Calculated properties

Within r²SCAN+rVV10, IrBr3 (C2/m) is found to have a formation energy per atom of -0.4 eV per atom. Experimentally, it has a formation enthalpy of -177.8 kJ/mol (298.15 K).

Within r²SCAN, LaRhO3 (lanthanum rhodium oxide) (Pnma) is found to have a volume per atom of 13 Å^3/atom. Measurements on it find a volume of 12.43 Å³/atom (294 K, diffraction).

NiAs-type PtSb (wavelength: 633, thickness: 10) was studied in r²SCAN+rVV10, from the optical spectrum, where its Drude plasma frequency equals 6.54 eV.

Ir3Pd3Pt4H2 (Pmm2) was studied in PBEsol, where its volume per atom equals 13 Å^3/atom.

Sr3SnTe4 (I4/mmm) was studied in r²SCAN, where its volume per atom equals 37 Å^3/atom.

Within r²SCAN, Li15Cu8Si8 (R-3m) is found to have a spectral width of the transparent region above the lowest plasmon frequency of 0.21 eV, a hyperbolic window width ΔE of 0.00 eV, a C* of 57, a CIE 1976 lightness (L*) of 64, a CIELAB red–green component of 54 and a b* value of 17.

LuZnSi (P-6m2) was studied in r²SCAN+rVV10, where its magnetic moment per atom equals 0.0 μ_B/atom.

LiMg2Zr (P4/mmm) was studied in isotropic Eliashberg theory in PBEsol, where its superconducting critical temperature T_c from the isotropic Eliashberg equations equals 2.5 K.

Within r²SCAN, CsTi2(PO3F)2(PO4)F2 (P2/c) is found to have a calculated E_P at the smallest direct gap of 0.00 eV.

Within an independent-particle absorption spectrum (r²SCAN+rVV10, shifted to HSE06's gap), MgIn2Se4 (magnesium indium selenide) (R-3m) is found to have an optical anisotropy Δn (589 nm) of 0.401, a real refractive index (589 nm) of 2.78 and a calculated blueshift of the optical absorption onset from the electronic band gap of 0.63 eV.

Within r²SCAN+rVV10, KInTe2 (I4/mcm) is found to have a static k value of 10.

Within r²SCAN+rVV10, Cu2PtBr6 (P-31m) is found to have an effective mass of electrons of 0.53 mₑ.

Within TASK, Cs4K2(O2)3 (Immm) is found to have a calculated direct–fundamental bandgap difference (TASK) of 0.07 eV.

Within r²SCAN, Y2ThH9 (Immm) is found to have a theoretical density of 6.29 g/cm3, an E_compound − E_competing phases of 86 meV per atom, a crystal binding energy relative to isolated atoms of 3.52 eV per atom and a D(E_F) of 0.19 per eV per atom.

Within r²SCAN, PdZr2Se2S2 (Pm) is found to have a largest principal effective mass of holes of 3.45 mₑ, a hole density-of-states effective mass of 1.19 mₑ, a splitting between the top two valence bands at the VBM of 0.05 eV and a smallest energy separation to the next band among states near the valence band maximum of 0.04 eV.

Within r²SCAN+rVV10, Ir3Pt4Cu2 (P-3m1) is found to have a hyperbolic window width ΔE of 0.00 eV, a C* of 3, a CIE 1976 lightness (L*) of 89, a CIELAB red–green component of 0.00, a b* value of 3 and a smallest principal value of ħω_p of 4.62 eV.

Within PBEsol, ThPd5 (Cmmm) is found to have a logarithmically averaged phonon energy ħω_log of 12.4 meV and a twice the first moment of the Eliashberg function α²F(ω) of 24 meV².

Within r²SCAN, BiScO4 (Cmmm) is found to have a calculated band gap of 0.7 eV.

K2PdS2 (Immm) was studied in r²SCAN+rVV10, where its volume per atom equals 24 Å^3/atom.

KAu2Si2 (I4/mmm) was studied in PBEsol, where its theoretical density equals 8.24 g/cm3 and its D(E_F) equals 0.44 per eV per atom.

Within r²SCAN, of the electrons alone, at long wavelengths, Cs2NaAl3F12 (R-3m) is found to have a n_max − n_min of 0.005 and an index of refraction (n) of 1.428.

ScCdAsSe (P3m1) was studied in r²SCAN, where its magnetic moment per atom equals 0.0 μ_B/atom.

Within r²SCAN, ThSbAs (P4/nmm) is found to have a formation energy per atom of -1.2 eV per atom.

BaYAgO3 (C2/m) was studied in r²SCAN, where its volume per atom equals 16 Å^3/atom.

Li2CdZnF6 (R3) was studied in r²SCAN, where its magnetic moment per atom equals 0.0 μ_B/atom.

Within optB86b-vdW, Te3I2 (C2/m) is found to have a formation energy per atom of 0.0 eV per atom.

Within r²SCAN, Ni2PtSi (I4/mcm) is found to have a volume per atom of 12 Å^3/atom.

Within r²SCAN+rVV10, AgPb3SbTe5 (R3m) is found to have a volume per atom of 32 Å^3/atom.

Rb2AgRhBr6 (P-3m1) was studied in PBEsol, where its theoretical density equals 4.58 g/cm3.

Within r²SCAN+rVV10, Ag2MnHfS4 (Pm) is found to have a volume per atom of 20 Å^3/atom.

Within PBE, Th2Pd2Se (I4/mmm) is found to have a magnetic moment per atom of 0.0 μ_B/atom.

Within r²SCAN, from the Fermi surface, Th3Cd2C (Cmmm) is found to have a mean plasma frequency of 3.59 eV.